C2CrLa [Amm2], pressure: 4 GPa; OFR2; density of states within about 0.2 eV of the Fermi level 0.358 states/eV per atom; mean Fermi velocity 3.223 10⁵ m/s; spin polarisation near the Fermi level 25.91 %; largest spin moment on one atom 1.802 μB
FePt2Ni [P4/mmm]; LDA; density of states within about 0.2 eV of the Fermi level 1.317 states/eV per atom; mean Fermi velocity 3.113 10⁵ m/s; spin polarisation near the Fermi level -12.08 %; largest spin moment on one atom 2.704 μB; magnetocrystalline anisotropy (positive for an easy axis) 1.674 meV/atom; magnetocrystalline anisotropy per volume (positive for an easy axis) 20.48 MJ/m³
AuNi3Sn2 [P6/mmm]; PET-OMat-S (machine-learned potential); lowest optical phonon at the zone centre (negative if imaginary) 56.37 cm⁻¹
ordered Cd2Mg0.5Hg0.5BeTe4 [Imm2], strained +2.4% in shear between [001] and [010]; PBE0; calculated smallest direct gap 2.331 eV
CO2 (carbon dioxide) [Pbcn], pressure: 4.5 GPa; r2SCAN-L; electron effective mass 0.81 electron masses
ordered YTa0.5Nb0.5O4 [Pnc2], pressure: 12 GPa; r²SCAN; lattice constant a 5.099 Å; lattice constant b 4.490 Å; lattice constant c 12.67 Å; density 6.635 g/cm³; mean distance to the nearest neighbour 1.963 Å
Mo3Nb2Ta [P2/m]; PET-MAD-S 1.6 (machine-learned potential); shear modulus (Hill average) 61.44 GPa; Young's modulus (Hill average) 162.4 GPa; Poisson's ratio (Hill average) 0.321; longitudinal speed of sound in a polycrystal 4.652 km/s; transverse speed of sound in a polycrystal 2.386 km/s; elastic Debye temperature 310.8 K
CoS5U2 [C2/c], under biaxial strain of +1.5% in the (001) plane; HSE; magnetic moment 0.62 μB per atom
NiPdSiSr [P63mc]; SOGGA; volume 19.2 Å³ per atom
CdFeLa2O6 [R-3]; r²SCAN; density 6.862 g/cm³; mean distance to the nearest neighbour 2.056 Å; lattice constant a 5.807 Å; lattice constant c 13.47 Å; mean distance from the Cd site to its 6 nearest neighbours 2.240 Å
O8SnTi3 [P2]; r²SCAN; electron effective mass 1.57 electron masses
LuNO2Si [Imma], constrained to the LuTiNO2 lattice; GGA-PBEsol; electron effective mass 0.61 electron masses
C16H24Cl2N2O4 [P-1], under biaxial strain of +2% in the (001) plane; vdW-DF-cx; calculated smallest direct gap 1.597 eV
CCr2N2Nb2 [Imm2]; HSE; volume 11.1 Å³ per atom
EuPtGe3 [I4mm]; LDA (VWN); magnetic moment 1.36 μB per atom; vs measured: saturation moment per atom = 1.3 μB (BaNiSn3-type tetragonal, single crystal, in a saturating field, 1.85 K, magnetisation)
CoInMn2 [F-43m], under biaxial strain of +2.4% in the (001) plane; PET-OMat-S (machine-learned potential); volume 14.5 Å³ per atom
ordered Cd0.25Zn0.75O [P-4m2], (001) in-plane biaxial strain of -2.25%, no out-of-plane cell relaxation; PBE0; calculated smallest direct gap 2.530 eV; median energy of the optical transitions 9.926 eV; vs measured: Cd0.25Zn0.75O (alloy, P63mc): band gap = 2.46 eV (film, near-band-edge luminescence)
Ag3AsO4 [P-43n], -3% biaxial strain in the (001) plane; r²SCAN; calculated band gap 0.00 eV; vs measured: unstrained Ag3AsO4 (P-43n): band gap = 1.6 eV (powder)
Mo2S2SeTe, sheet, +2.4% biaxial strain in its plane; GGA-PBEsol; hole mass (harmonic mean over directions) 4.683 m_e; energy relative to the unstrained cell 14.46 meV/atom; mean in-plane stress, positive in tension 3.143 N/m
BInN2 [R3m]; WC; calculated band gap 0.94 eV
wurtzite-stannite copper zinc tin sulphide, under biaxial strain of +1.2% in the (010) plane; r²SCAN; volume 20.1 Å³ per atom; vs measured: unstrained Cu2ZnSnS4 (I-4): volume = 20.02 Å³/atom (293 K, diffraction)
Yb2CN2Cl2 [C2/m]; GGA-PBEsol (remark: 4f levels left out); calculated smallest direct gap 4.893 eV
La3RhSe2 [I4/mmm]; r²SCAN; lattice constant a 4.354 Å; lattice constant c 17.90 Å; density 6.631 g/cm³; mean distance to the nearest neighbour 2.900 Å
Sr2CdH6 [P-3m1]; LDA; hole mass (harmonic mean over directions) 0.344 m_e; shear modulus (Hill average) 38.51 GPa; Young's modulus (Hill average) 93.86 GPa; elastic constant C11 105.2 GPa; elastic constant C12 30.73 GPa
AlB2-type tantalum diboride; rev-vdW-DF2; elastic constant C13 205.8 GPa; elastic constant C33 446.0 GPa; elastic constant C44 214.9 GPa; Poisson's ratio (Hill average) 0.234; longitudinal speed of sound in a polycrystal 6.798 km/s; transverse speed of sound in a polycrystal 4.008 km/s
Rb3TaTe4 [I-43m], +3.6% biaxial strain in the (001) plane; DD-PBE0; calculated smallest direct gap 2.617 eV
Ag3GeS4 [Pmn21], +2% strain applied along the [001] axis; LDA+SOC; density of states within about 0.4 eV of the Fermi level 0.579 states/eV per atom
PtCo2PdNi4 [Pmmm], +0.5% uniaxial strain along [100]; PET-OMat-S (machine-learned potential); volume 12.1 Å³ per atom
CuMoP2Se6 [C2/c]; HSE; largest spin moment on one atom 2.419 μB
ZrS2 [P63mc], +0.5% biaxial strain in the (0001) plane; SCAN+rVV10; hole mass (harmonic mean over directions) 0.856 m_e; energy relative to the unstrained cell 0.524 meV/atom; mean in-plane stress, positive in tension 0.797 GPa
CaLu2O6Zr [R3]; WC; calculated smallest direct gap 4.483 eV
NaGaO2 (sodium metagallate) [R-3m]; HSE (remark: doubtful); hole mass (harmonic mean over directions) 1.234 m_e